Simulation summary

rev-vdW-DF2 run on Cs₂TaCl₆ in Fm3̄m finished: formation enthalpy = -1.87 eV atom⁻¹; vs observed: formation enthalpy -1711 kJ/mol (single crystal, 298 K)
hybrid DFT (HSE06) run on CoInCm₂O₆ in P2₁/c finished: computed electronic band gap = 3.61 eV
hybrid DFT (HSE06) run on Mn2SeS in R-3m finished: formation enthalpy = -1.09 eV atom⁻¹
DFT (r2SCAN) run on Sr₂BeN₂ in I4/mmm finished: incompressibility = 77 GPa, G-modulus = 31 GPa, Young's modulus of elasticity = 81 GPa
DFT (r2SCAN) run on Yb3SnN in Pm-3m finished: formation enthalpy = -1.21 eV atom⁻¹
hybrid DFT (HSE06) run on ZrSiS4 in I-42m finished: computed electronic band gap = 1.97 eV
DFT (r2SCAN) run on silver bismuth telluride in Fd3̄m, non-spin-polarized finished: formation enthalpy = -0.18 eV atom⁻¹
r2SCAN with spin-orbit coupling run on LuAcS₃ in Cmcm finished: r2SCAN+SOC band gap = 1.26 eV
G0W0 with spin-orbit coupling run on NaLuO2 in R-3m finished: computed electronic band gap = 6.29 eV
DFT (PBE) run on Al₂(CN₂)₃ in C2/m finished: density = 2.40 g cm⁻³, formation energy ΔEcp relative to the most competing phases = 135 meV per atom, cohesive energy of the solid = 6.01 eV atom⁻¹
r2SCAN+rVV10 run on AcCl2F in P63/mmc finished: density = 5.13 g cm⁻³, formation energy ΔEcp relative to the most competing phases = 46 meV per atom, cohesive energy of the solid = 5.28 eV atom⁻¹
r2SCAN+rVV10 run on PmTeCl in P4/nmm (remark: 4f moments left out) finished: net magnetization = 0.00 μB per atom
r2SCAN+U run on MnGaF₆ in P2/m finished: computed electronic band gap = 0.47 eV
LAK run on calcium magnesium silicide in Pnma finished: formation enthalpy = -0.44 eV atom⁻¹
DFT (PBE) run on Li₄OI₂ in I4/mmm finished: formation enthalpy = -1.47 eV atom⁻¹
DFT (PBE) run on La₃Mg in Fm3̄m finished: volume = 34.1 Å^3/atom
hybrid DFT (HSE06) run on barium tetrafluoroberyllate in I4₁/a finished: computed lowest direct bandgap = 9.91 eV
DFT (r2SCAN) run on CaCdO₂ in I4₁/amd finished: formation enthalpy = -2.25 eV atom⁻¹
DFT (r2SCAN) run on K₃Cu₃AlF₁₂ in R3̄m finished: net magnetization = 0.00 μB per atom
r2SCAN+rVV10 run on MnSbF5 in P-1 finished: computed lowest direct bandgap = 3.34 eV
hybrid DFT (HSE06) run on RbLaSe₂ in R3̄m finished: computed electronic band gap = 3.01 eV
hybrid DFT (HSE06) run on CaZn₂N₂ in Ibca finished: computed electronic band gap = 1.25 eV; vs observed: CaZn2N2 (crystalline CaZn2N2, P-3m1): band gap 1.9 eV (powder, 300 K, optical absorption)
DFT (r2SCAN) run on Co₂Fe₃O₆ in C2/m finished: max. atomic moment = 3.71 μ_B, saturation magnetization = 0.00 T, energy change from FM to the most stable non-FM ordering = -77 meV per magnetic atom
hybrid DFT (HSE06) run on lanthanum(III) telluride in R3̄c finished: computed electronic band gap = 1.52 eV; vs observed: La2Te3 (I-43d): band gap 1.4 eV